Calculated properties

With r²SCAN+rVV10, we obtain for BiSb₃Se₆ [P2₁/m, no. 11] a shear elastic modulus of 14 GPa and a modulus of elasticity of 37 GPa.

With DFT (r2SCAN), we obtain for LaYAu₃ [Cmcm, no. 63] a shear elastic modulus of 19 GPa and a modulus of elasticity of 53 GPa.

With DFT-PBEsol, we obtain for Ta₂Al₄C₅ [R3̄m, no. 166] a shear elastic modulus of 143 GPa and a modulus of elasticity of 352 GPa.

Calculations on Nb3Ru4Zn [P4/mmm] with DFT (r2SCAN) yield a shear elastic modulus of 99 GPa and a modulus of elasticity of 261 GPa.

With DFT (r2SCAN), we obtain for Li8Au [I4/mmm] a shear elastic modulus of 8 GPa and a modulus of elasticity of 21 GPa.

Calculations on YCr(BO₃)₂ [R3̄, no. 148] with r²SCAN+U yield a shear elastic modulus of 78 GPa and a modulus of elasticity of 205 GPa.

With DFT (r2SCAN), we obtain for CdZnGe₂Sb₄ [I4̄, no. 82] a shear elastic modulus of 27 GPa and a modulus of elasticity of 68 GPa.

Calculations on L12 ScAl3 [Pm-3m] with r²SCAN+rVV10 yield a shear elastic modulus of 81 GPa and a modulus of elasticity of 189 GPa. Measurements on it find a shear modulus of 68 GPa and a Young's modulus of 166 GPa (L1_2, 298 K).

Calculations on Cu₅Si₂ [C2/m, no. 12] with DFT (r2SCAN) yield a shear elastic modulus of 55 GPa and a modulus of elasticity of 148 GPa.

Calculations on ZrWAl6 [C2/m] with DFT (r2SCAN) yield a shear elastic modulus of 105 GPa and a modulus of elasticity of 249 GPa.

With DFT-PBEsol, we obtain for Y2AlGe3 [Pnma] a shear elastic modulus of 46 GPa and a modulus of elasticity of 115 GPa.

Calculations on NaSr₂Ga₇ [C222, no. 21] with DFT (r2SCAN) yield a shear elastic modulus of 28 GPa and a modulus of elasticity of 71 GPa.

Calculations on SmLu3 [P63/mmc] with DFT (r2SCAN) yield a shear elastic modulus of 30 GPa and a modulus of elasticity of 73 GPa.

With DFT (r2SCAN), we obtain for Y6MoO12 [R-3] a shear elastic modulus of 71 GPa and a modulus of elasticity of 185 GPa.

Calculations on La5RuSn2 [Pbam] with r²SCAN+rVV10 yield a shear elastic modulus of 25 GPa and a modulus of elasticity of 64 GPa.

With r²SCAN+U, we obtain for CaCuF₄ [I4/mcm, no. 140] a shear elastic modulus of 38 GPa and a modulus of elasticity of 100 GPa.

With DFT (r2SCAN), we obtain for Ca₂NiGe₂ [C2/m, no. 12] a shear elastic modulus of 39 GPa and a modulus of elasticity of 96 GPa.

With DFT-PBEsol, we obtain for Zr₃AlC [Cmcm, no. 63] a shear elastic modulus of 84 GPa and a modulus of elasticity of 207 GPa.

Calculations on La3Mg7In4 [C2/m] with DFT (r2SCAN) yield a shear elastic modulus of 30 GPa and a modulus of elasticity of 75 GPa.

Calculations on GdBiCr₂O₈ [I4̄m2, no. 119] with r²SCAN+rVV10 yield a shear elastic modulus of 39 GPa and a modulus of elasticity of 107 GPa.

With r²SCAN+rVV10, we obtain for LaMo₆Se₄S₄ [P1, no. 1] a shear elastic modulus of 42 GPa and a modulus of elasticity of 109 GPa.

Calculations on CrSeI [Pmmn] with r²SCAN+rVV10 yield a shear elastic modulus of 21 GPa and a modulus of elasticity of 50 GPa.

Calculations on YbAgGe [P6̄2m, no. 189] with DFT-PBEsol yield a shear elastic modulus of 38 GPa and a modulus of elasticity of 98 GPa.

With r²SCAN+D4, we obtain for příbramite (CuSbSe₂) a shear elastic modulus of 25 GPa and a modulus of elasticity of 63 GPa. Experiment gives it a Young's modulus of 53 GPa.

With DFT-PBEsol, we obtain for Nb7Ni6 [R-3m] a shear elastic modulus of 92 GPa and a modulus of elasticity of 242 GPa.

Calculations on Pt₃Cd₂Ga [R3̄m, no. 166] with DFT (r2SCAN) yield a shear elastic modulus of 58 GPa and a modulus of elasticity of 155 GPa.

Calculations on HfAu₅ [C2/m, no. 12] with DFT (r2SCAN) yield a shear elastic modulus of 31 GPa and a modulus of elasticity of 87 GPa.

With DFT (r2SCAN), we obtain for La₇Ir₃ [P6₃mc, no. 186] a shear elastic modulus of 16 GPa and a modulus of elasticity of 44 GPa.

Calculations on Ga₂GeSe [I4̄2d, no. 122] with DFT (r2SCAN) yield a shear elastic modulus of 35 GPa and a modulus of elasticity of 89 GPa.

Calculations on Ca₅Ir₁₉P₁₂ [P6̄2m, no. 189] with DFT (r2SCAN) yield a shear elastic modulus of 78 GPa and a modulus of elasticity of 208 GPa.

With r²SCAN+rVV10, we obtain for Ag₃BiTe₄ [I4̄2m, no. 121] a shear elastic modulus of 8 GPa and a modulus of elasticity of 23 GPa.

Calculations on NaPO₃NH₃ [P6₃, no. 173] with DFT (r2SCAN) yield a shear elastic modulus of 30 GPa and a modulus of elasticity of 73 GPa.